HSE12s+SOC gives CaAgZnAl2 (Imm2, no. 44) (keeping the SrAgZnAl2 lattice) a density of states within about 0.2 eV of the Fermi level of 0.372 states/eV per atom.

PET-OMat-S (machine-learned potential) gives Zr3Pd (Pm-3n, no. 223) a bulk modulus of 104 GPa.

PBEsol gives Ti3ZnO (P63/mmc, no. 194) a density of states within about 0.2 eV of the Fermi level of 0.954 states/eV per atom, a shear modulus (Hill average) of 55.61 GPa, a Young's modulus (Hill average) of 148.3 GPa, an elastic constant C11 of 246.3 GPa, an elastic constant C12 of 95.62 GPa and an elastic constant C13 of 100.6 GPa.

HSE06 predicts that MgScSi2 (P4/mmm, no. 123) has a lowest optical phonon at the zone centre (negative if imaginary) of 146.6 cm⁻¹.

PBEsol predicts that PbGe2 (I41/amd, no. 141) has a bulk modulus of 47 GPa.

r2SCAN predicts that Nb2FePtSn2 (I-42d, no. 122) (-1.5% equibiaxial strain in (100)) has a lowest optical phonon at the zone centre (negative if imaginary) of 99.69 cm⁻¹.

PBEsol gives Li2SrTe2 (P-3m1, no. 164) an electron effective mass of 0.56 m_e.

r2SCAN gives VPt (P4/mmm, no. 123) (+2% uniaxial deformation along [001], cell otherwise fixed) a density of states within about 0.2 eV of the Fermi level of 0.644 states/eV per atom, a mean Fermi velocity of 4.858 10⁵ m/s, an energy relative to the unstrained cell of 7.760 meV/atom and a uniaxial stress, positive in tension of 8.657 GPa.

HSE06 gives Ca2MnO2Cl2 (I4/mmm) a largest spin moment on one atom of 4.216 μB.

r2SCAN gives ZrTaSi (P-62m, no. 189) (keeping the ZrMoSi lattice) (remark: doubtful) a resistivity at 300 K of 431.1 μΩ cm.

BEEF-vdW gives Ta2NbC3 (P4/nmm, no. 129) a volume of 11.3 Å³/atom.

HSE06 predicts that ZnGaAlS4 (I-4) has a calculated band gap of 4.03 eV.

PET-OMAD-S (machine-learned potential) predicts that GaB3P2Sb2 (Cmm2, no. 35) has an elastic Debye temperature of 458.8 K.

HSE06 gives PdPtH6 (R-3, no. 148) (+1.6% (10-10) biaxial strain, out-of-plane dimension fixed) a lowest optical phonon at the zone centre (negative if imaginary) of 151.9 cm⁻¹.

r2SCAN gives Sr3Ga2SnGe (Imm2, no. 44) a lattice constant a of 4.342 Å, a lattice constant b of 4.866 Å, a lattice constant c of 19.36 Å, a density of 4.819 g/cm³ and a mean distance to the nearest neighbour of 2.892 Å.

HSE06 gives YTi5Al4 (P4/mmm, no. 123) a formation energy of -0.24 eV/atom.

r2SCAN gives Fe2CoPt2Ni (P4mm, no. 99) a volume of 12.9 Å³/atom.

PBEsol gives B20 RuSi (remark: without LO-TO splitting) a highest zone-center phonon of 446 cm-1.

In the lab, CuSbS2 (chalcostibite, Pnma) shows a highest zone-centre phonon of 335 cm⁻¹ (film, Raman). r2SCAN gives chalcostibite CuSbS2 (Pnma, no. 62) (uniaxially strained by +3.6% along [100]) (remark: without LO-TO splitting) a highest zone-center phonon of 334 cm-1.

PET-OMat-S+D3(BJ) (machine-learned potential) gives Sc4In3N7 (Immm, no. 71) (remark: without LO-TO splitting) a highest zone-center phonon of 630 cm-1.

HISS gives perovskite SrFeO3 a volume of 11.2 Å³/atom.

SOGGA predicts that IrPdCuGa (F-43m) (-2% biaxial strain in the (001) plane) has a lowest optical phonon at the zone centre (negative if imaginary) of 140.4 cm⁻¹.

PBEsol predicts that MgScCu (Cmcm, no. 63) (keeping the MgScPt lattice) has a density of states within about 0.2 eV of the Fermi level of 0.696 states/eV per atom, a Drude plasma energy (mean over directions) of 4.290 eV and a resistivity times mean free path, ρλ (mean over directions) of 11.81 10⁻¹⁶ Ω m².

PET-MAD-S 1.6 (machine-learned potential) gives Cs2LiOCl (P4/mmm, no. 123) a volume of 27.2 Å³/atom.